DFT results

VCrCl6, sheet, +1% uniaxial strain in its plane, at right angles to a shortest lattice vector, other dimensions held / r²SCAN / magnetization M: 0.62 μB per atom
cubic perovskite BaTiO3, +4.5% uniaxial strain along [001] / PBE / energy difference ΔE with respect to the unstrained lattice: 16.00 meV/atom / applied uniaxial stress (σ > 0 for tension): 8.165 GPa
Ge2SnTiO6 in No. 38 / PBE / calculated density: 5.070 g/cm³ / average nearest-neighbor distance: 1.921 Å / cell length a: 7.752 Å / unit-cell parameter b: 5.717 Å / c-axis length: 6.027 Å / mean distance d_avg of the 5 nearest atoms from the Ge site: 2.319 Å
CeScSi-type GdTiGe, -3% biaxial strain in the (001) plane / PBEsol / magnetization M: 2.75 μB per atom [experimental value: unstrained GdTiGe (I4/mmm): saturation moment per atom = 2.333 μB (polycrystal, 10 K, saturation magnetisation)]
Te-I / SevenNet-l3i5 (machine-learned potential) / polycrystalline shear modulus in the Voigt-Reuss-Hill approximation: 6.18 GPa / Hill Young's modulus EH: 17.15 GPa / elastic stiffness constant C11: 29.18 GPa / elastic stiffness constant C12: 18.84 GPa / elastic stiffness constant C13: 25.62 GPa / elastic stiffness constant C33: 44.19 GPa [experimental value: shear modulus = 16 GPa (trigonal), Young's modulus = 42 GPa (hexagonal), C11 = 34.4 GPa (trigonal, single crystal, 298 K), C12 = 8.45 GPa (single crystal), C13 = 25 GPa (single crystal, 295 K, sound velocity), C33 = 72.2 GPa (trigonal, single crystal)]
Ta2Co in No. 140 / revPBE / density of states within about 0.2 eV of the Fermi energy: 0.878 states/eV per atom
NbNi9Zn2 in P4/mmm / PET-OMat-S (machine-learned potential) / compression modulus: 181 GPa
SrTiO3 in P63/mmc, +1.2% biaxial strain in the (0001) plane / rigid-ion Morse (force field) / average volume per atom: 12.8 A^3/atom [experimental value: unstrained SrTiO3 (Pm-3m): volume = 11.85 Å³/atom (diffraction)]
RuCo2NiSi8 in R3m, +2.25% biaxial strain in the (0001) plane, other dimensions held / PBE / density of states within about 0.4 eV of the Fermi energy: 0.362 states/eV per atom / average in-plane normal stress (+ tensile, − compressive): 7.404 GPa
Ti2TaMoSi4 in Pmm2 / PBE / formation energy per atom: -0.38 eV atom⁻¹
W2SiC in P4/mmm, on the lattice of Ta2SiC / PET-OMAD-S (machine-learned potential) / elastic stiffness constant C44: 25.02 GPa / Voigt-Reuss-Hill Poisson ratio ν_VRH: 0.380 / polycrystalline longitudinal elastic wave velocity vl: 4.596 km s⁻¹ / transverse elastic wave velocity in the polycrystal: 2.023 km s⁻¹ / θD^el: 283.5 K
In4Te2SeS in I-4m2, +3% biaxial strain in the (001) plane / PBEsol (remark: doubtful) / energy difference ΔE with respect to the unstrained lattice: 13.24 meV/atom